r2SCAN predicts that N substituting for S (site 1 of 5) in HgZn6S5Se2 [Cm] (1 in 15) has a unit-cell parameter a of 6.668 Å, a unit-cell edge length b of 3.850 Å, a c-axis length of 22.69 Å, a mean dopant-site bond length (CN = 4) of 1.967 Å and a lattice volume change on a per-atom basis of -2.550 %.
r2SCAN predicts that ZrNi3Ge2 [P63/mmc] has a unit-cell parameter a of 3.958 Å and a c-axis length of 12.18 Å.
r2SCAN predicts that Si substituting for As in K2CaMgAs2 [P-4m2] (1 in 8) has a unit-cell parameter a of 4.802 Å, a c-axis length of 7.820 Å, a mean dopant-site bond length (CN = 4) of 2.882 Å and a lattice volume change on a per-atom basis of 0.724 %.
HSE06 predicts that Cs₂SnCl₂At₂ [I4/mmm, no. 139] has a unit-cell parameter a of 5.677 Å and a c-axis length of 19.64 Å.
r2SCAN predicts that substitutional Cr on the W site (Cr(W)) in Rh₂WO₆ [P4₂/mnm, no. 136] (1 in every 4 substituted) has a unit-cell parameter a of 4.580 Å, a c-axis length of 9.114 Å, a mean dopant-site bond length (CN = 6) of 1.937 Å and a lattice volume change on a per-atom basis of -1.486 %.
r2SCAN gives Cu substituting for Al (13-fold site) in Fe3Al2Si3 [P-1] (1 in 8) a unit-cell parameter a of 4.565 Å, a unit-cell edge length b of 6.250 Å, a c-axis length of 7.397 Å, a mean dopant-site bond length (CN = 13) of 2.647 Å and a lattice volume change on a per-atom basis of -0.221 %.
r2SCAN gives substitutional Fe on the Co site (Fe(Co)) in LaCoAs₂ [C2/m, no. 12] (1 in every 8 substituted) (remark: doubtful: the cells may differ in a second way, such as a distortion that only some of them made, so their differences needn't come from the stated change) a unit-cell parameter a of 5.732 Å, a unit-cell edge length b of 5.732 Å, a c-axis length of 10.40 Å and a lattice volume change on a per-atom basis of 0.775 %.
r2SCAN predicts that CsRu₂As₂ [I4/mmm, no. 139] has a unit-cell parameter a of 4.064 Å and a c-axis length of 14.75 Å.
As measured, LaVO4 (I41/amd) has a = 7.458, c = 6.542 Å (X-ray diffraction). HSE06 predicts that t-lanthanum vanadate has a unit-cell parameter a of 7.465 Å and a c-axis length of 6.511 Å.
r2SCAN gives AgCu₄Al₃ [Pmma, no. 51] a unit-cell parameter a of 8.537 Å, a unit-cell edge length b of 5.529 Å and a c-axis length of 4.507 Å.
r2SCAN predicts that VAl5 [P6322] has a unit-cell parameter a of 4.855 Å, a c-axis length of 8.839 Å, a mass per unit volume of 3.420 g cm⁻³, a mean nearest-neighbor separation of 2.735 Å and a separation of the closest pair of atoms of 2.731 Å.
r2SCAN predicts that substitutional Ga on the Pb site (Ga(Pb)) in PbCdSn₂Te₄ [P2/m, no. 10] (1 in every 4 substituted) has a unit-cell parameter a of 7.715 Å, a unit-cell edge length b of 4.459 Å, a c-axis length of 7.734 Å, a mean dopant-site bond length (CN = 6) of 3.076 Å and a lattice volume change on a per-atom basis of -1.897 %.
r2SCAN predicts that Sc₂SbO₂ [I4/mmm, no. 139] has a unit-cell parameter a of 3.625 Å and a c-axis length of 12.59 Å.
r2SCAN predicts that Ba₄PdCuZn₂ [P6̄m2, no. 187] has a unit-cell parameter a of 4.544 Å, a c-axis length of 17.02 Å, a mass per unit volume of 4.637 g cm⁻³, a mean nearest-neighbor separation of 3.000 Å and a separation of the closest pair of atoms of 2.624 Å.
r2SCAN gives Ca₂CoPt₃Si₄ [P4̄m2, no. 115] a unit-cell parameter a of 4.111 Å and a c-axis length of 9.959 Å.
r2SCAN gives Bi substituting for Mg (site 1 of 2) in MgCdTe2 [R3m] (1 in 8) a unit-cell parameter a of 4.645 Å, a c-axis length of 45.20 Å, a mean dopant-site bond length (CN = 4) of 3.141 Å and a lattice volume change on a per-atom basis of 1.942 %.
r2SCAN gives substitutional Ge on the P site (Ge(P)) in Zn₄P₆N₁₂O [I4̄3m, no. 217] (1 in every 12 substituted) a unit-cell parameter a of 8.064 Å, a mean dopant-site bond length (CN = 4) of 1.803 Å and a lattice volume change on a per-atom basis of 1.542 %.
r2SCAN gives NbS [P-3m1] a unit-cell parameter a of 3.294 Å and a c-axis length of 6.632 Å.
r2SCAN gives substitutional Cd on the In site (Cd(In)) (site 6 of 7) in In₇P₄As₂Sb [Imm2, no. 44] (1 in every 14 substituted) a unit-cell parameter a of 4.263 Å, a unit-cell edge length b of 4.245 Å, a c-axis length of 42.87 Å, a mean dopant-site bond length (CN = 4) of 2.582 Å and a lattice volume change on a per-atom basis of -0.192 %.
PBEsol gives substitutional Al on the Pb site (Al(Pb)) (site 1 of 2) in Pb₃SnSe₄ [Cmmm, no. 65] (1 in every 12 substituted) a unit-cell parameter a of 8.604 Å, a unit-cell edge length b of 12.13 Å, a c-axis length of 4.243 Å, a mean dopant-site bond length (CN = 6) of 2.731 Å and a lattice volume change on a per-atom basis of -0.750 %.
r2SCAN predicts that substitutional Cu on the Pd site (Cu(Pd)) (site 1 of 4) in Pd₉Au₂Zn [P4/mmm, no. 123] (1 in every 18 substituted) has a unit-cell parameter a of 3.954 Å, a c-axis length of 11.55 Å, a mean dopant-site bond length (CN = 12) of 2.688 Å and a lattice volume change on a per-atom basis of -0.913 %.
r2SCAN predicts that InBiO₄ [Cmmm, no. 65] has a unit-cell parameter a of 6.797 Å, a unit-cell edge length b of 7.051 Å and a c-axis length of 3.348 Å.
PBEsol gives a film, in (010) orientation, of Ca₂AlSi (thickness: approx. 11 Å, indexing: ordered cell) a unit-cell parameter a of 4.098 Å, a unit-cell edge length b of 11.11 Å, a mean nearest-neighbor separation of 2.784 Å and a thickness excluding van der Waals radii of 9.080 Å.
r2SCAN gives Ga substituting for Sn (site 4 of 4) in SrMg2Sn4 [P-1] (1 in 16) a unit-cell parameter a of 6.533 Å, a unit-cell edge length b of 6.747 Å, a c-axis length of 9.206 Å, a mean dopant-site bond length (CN = 12) of 3.290 Å and a lattice volume change on a per-atom basis of -1.418 %.
r2SCAN predicts that W substituting for Sc in SrMgSc2Au4 [R-3m] (1 in 8) has a unit-cell parameter a of 4.675 Å, a c-axis length of 27.59 Å, a mean dopant-site bond length (CN = 7) of 2.734 Å and a lattice volume change on a per-atom basis of -0.626 %.
r2SCAN gives substitutional In on the Cu site (In(Cu)) in infinite-layer SrCuO₂ (1 in every 8 substituted) a unit-cell parameter a of 3.971 Å, a c-axis length of 3.420 Å, a mean dopant-site bond length (CN = 4) of 2.071 Å and a lattice volume change on a per-atom basis of 2.506 %.
r2SCAN gives MoNi₅ [Cmmm, no. 65] a unit-cell parameter a of 3.566 Å, a unit-cell edge length b of 10.54 Å, a c-axis length of 3.578 Å, a mass per unit volume of 9.621 g cm⁻³, a mean nearest-neighbor separation of 2.483 Å and a separation of the closest pair of atoms of 2.481 Å.
r2SCAN gives PtPd [P6̄m2, no. 187] a unit-cell parameter a of 2.732 Å and a c-axis length of 4.691 Å.
PBEsol predicts that substitutional Br on the Te site (Br(Te)) in Cr₅Te₄Se₄ [C2/m, no. 12] (1 in every 8 substituted) has a unit-cell parameter a of 11.97 Å, a unit-cell edge length b of 7.470 Å, a c-axis length of 8.260 Å, a mean dopant-site bond length (CN = 4) of 2.675 Å and a lattice volume change on a per-atom basis of 0.510 %.
r2SCAN gives V₂PdAgS₄ [P3̄m1, no. 164] a unit-cell parameter a of 3.169 Å, a c-axis length of 15.18 Å, a mass per unit volume of 5.590 g cm⁻³, a mean nearest-neighbor separation of 2.324 Å and a separation of the closest pair of atoms of 2.286 Å.
r2SCAN predicts that substitutional Pb on the Ag site (Pb(Ag)) in Mg₈LaAg₄ [I4/mmm, no. 139] (12.5% Pb-doped) has a unit-cell parameter a of 9.960 Å, a c-axis length of 5.681 Å, a mean dopant-site bond length (CN = 10) of 3.037 Å and a lattice volume change on a per-atom basis of 2.378 %.
r2SCAN gives substitutional Br on the S site (Br(S)) in LaAuSTe [Pbcm, no. 57] (1 in every 8 substituted) a unit-cell parameter a of 6.554 Å, a unit-cell edge length b of 7.810 Å, a c-axis length of 8.117 Å, a ⟨d_NN⟩ at the dopant site of 3.167 Å and a lattice volume change on a per-atom basis of 1.125 %.